Compound; Space group; Functional; Mean atomic volume [Å³ per atom]; measured
beta-SnF2; P212121; GGA-PBEsol; 17.1; volume 18.11 Å³/atom (diffraction)
Mg2CdPbF8; I4/mmm; LDA; 12.1; -
Cd₃Zn₃Mg₂O₈; No. 6; r²SCAN; 13.4; -
AlGaInScN₄; No. 10; MACE-MPA-0 (machine-learned potential); 10.7; -
Ag5PS4I2; Amm2; PET-MAD-S 1.6 (machine-learned potential); 24.1; -
ordered AlAs₀.₂₅P₀.₇₅; No. 215; PET-MAD-S 1.6+D3(BJ) (machine-learned potential); 20.8; -
HfSnCl8; P2; SevenNet-0+D3(BJ) (machine-learned potential); 26.5; -
ordered Si₀.₅Ge₀.₅C; No. 115; GGA-PBEsol; 11.1; -